DFT results

CdIn7P4As3Sb in P1 (middle pair) was studied in WC (remark: doubtful: it includes the strain energy of another functional's geometry), where its pair interaction energy E_int (negative values indicate attraction) equals 0.082 eV.
A sheet of NbMo2S5Se in Cm (1 layer) was studied in r2SCAN+D3(BJ), where its density of electronic states g(E) within roughly 0.2 eV on either side of the Fermi level equals 0.311 states/eV per atom.
Within r2SCAN meta-GGA, Cu4As(101) in I4/m (9.3 Å film) is found to have a density of electronic states g(E) within roughly 0.2 eV on either side of the Fermi level of 0.250 states/eV per atom.
The (100) surface of ScMnSi in P4/nmm (9.4 Å film) was studied in PBEsol+DMFT, where its maximum PM-phase persistent d-shell moment equals 2.830 μB and its max. instantaneous d moment equals 3.136 μB.
Within r2SCAN meta-GGA, MgZnGa(100) in C2/m (11.3 Å film) is found to have a work function φ of 3.8 eV.
Within rMS-RPBEl, TiTaMnIr(110) in F-43m (4.3 Å film) (remark: doubtful) is found to have a spin polarization near the Fermi level of -21.68 % and a maximum local spin moment of 1.749 μB.
SrIn2SnO6(11-20) in R-3 (8.3 Å film) was studied in DFT (PBEsol), where its electron affinity χ equals 4.6 eV.
Within DFT (PBEsol), NbVMn2 in P4/mmm (remark: without LO-TO splitting) is found to have an ω_max(Γ) of 352 cm-1.
Nb4W5(100) in I4/mmm (4.8 Å film) was studied in HISS, where its density of electronic states g(E) within roughly 0.2 eV on either side of the Fermi level equals 0.976 states/eV per atom.
ordered Ta0.5Nb1.5MnRu3 in I4mm was studied in MACE-MPA-0 (machine-learned potential), where its formation energy per atom equals -0.2 eV atom⁻¹.
Cr substituting for Mo (next to 6 Se) in a sheet of NbMo2Se4Te2 (1 in 6) was studied in r2SCAN meta-GGA (remark: doubtful: the cells may differ in a second way, such as a distortion that only some of them made, so their differences needn't come from the stated change), where its unit-cell parameter a equals 3.375 Å, its unit-cell edge length b equals 17.87 Å, its thickness between the outermost atoms equals 3.908 Å and its relative change in area per atom equals 0.006 %.
A neutral Cu vacancy in Li2Cu2TiS4 in I-42m (36-atom cell) was studied in HSE06 hybrid DFT, where its calculated width of the largest electronic gap close to EF equals 2.364 eV and its calculated electronic gap between occupied and empty levels equals 0.000 eV.
Within TASK, Fe4Pt3Pd in P4/mmm is found to have a density of electronic states g(E) within roughly 0.4 eV on either side of the Fermi level of 0.565 states/eV per atom, a spin polarization near the Fermi level of -58.89 % and a maximum local spin moment of 3.322 μB.
Within PET-MAD-S 1.6+D3(BJ) (machine-learned potential), Sr2ZnNBi(010) in P21/m (6.3 Å film) is found to have a surface energy of 0.9 J/m².
A sulfur atom occupying an oxygen lattice site (S_O) (site 3 of 4) in mullite-type Bi2Fe4O9 (1 in 18) was studied in r2SCAN meta-GGA (remark: not the ground state), where its total spin magnetic moment of the cell equals 40 μB and its maximum local spin moment equals 4.071 μB.
A neutral aluminum monovacancy (V_Al) (8-fold site) in Rh2NiAl3 in P4/mmm (24-atom cell, from the pure elements) was studied in HSE06 hybrid DFT (remark: doubtful: it includes the strain energy of another functional's geometry), where its formation enthalpy equals 2.8 eV.
Ni3Al (trinickel aluminide) in Pmmn was studied in HSE12s, where its calculated band gap equals 0.0 eV. Experiment gives Ni3Al (phase not stated) a band gap of 0 eV (metallic, no gap).
Within r2SCAN meta-GGA, NbCrGaC in P63mc is found to have a second-order elastic constant C33 of 288.1 GPa, a second-order elastic constant C44 of 140.2 GPa, a Poisson's ratio νH in the Hill approximation of 0.264, a longitudinal acoustic velocity (polycrystalline average) of 6.631 km/s, a polycrystalline transverse sound velocity of 3.754 km/s and a Debye temperature derived from elastic moduli of 532.2 K.
Sc6ZnTe2 in P-62m was studied in vdW-DF-cx, where its density of electronic states g(E) within roughly 0.4 eV on either side of the Fermi level equals 1.180 states/eV per atom.
RbHS (rubidium hydrosulfide) in P21/m was studied in HSE06 hybrid DFT, where its unit-cell parameter a equals 4.639 Å, its unit-cell edge length b equals 5.157 Å, its c-axis lattice parameter equals 6.959 Å, its ρ_calc equals 2.409 g/cm³, its mean nearest-neighbour distance equals 1.927 Å and its lattice angle β of the conventional cell equals 101.0 deg.
Within TM, a cobalt atom occupying a phosphorus lattice site (Co_P) (site 2 of 2) in orthorhombic cadmium diphosphide (1 in 16) is found to have a calculated width of the largest electronic gap close to EF of 0.296 eV and a calculated electronic gap between occupied and empty levels of 0.296 eV. As measured, undoped CdP2 (P43212) has a band gap of 2.02 eV (single crystal, 293 K).
Mo4AlS8(001) in I-4m2 (14.5 Å film) was studied in r2SCAN meta-GGA, where its calculated band gap equals 0.0 eV.
YFePdSi2(100) in I-4m2 (11.8 Å film) was studied in r2SCAN meta-GGA (remark: doubtful), where its net magnetization equals 0.0 μ_B/atom.
A neutral silicon monovacancy (V_Si) in a sheet of SiTe2 (silicon ditelluride) (24-atom cell) was studied in PBEsol+D3(BJ), where its electron affinity χ equals 3.8 eV.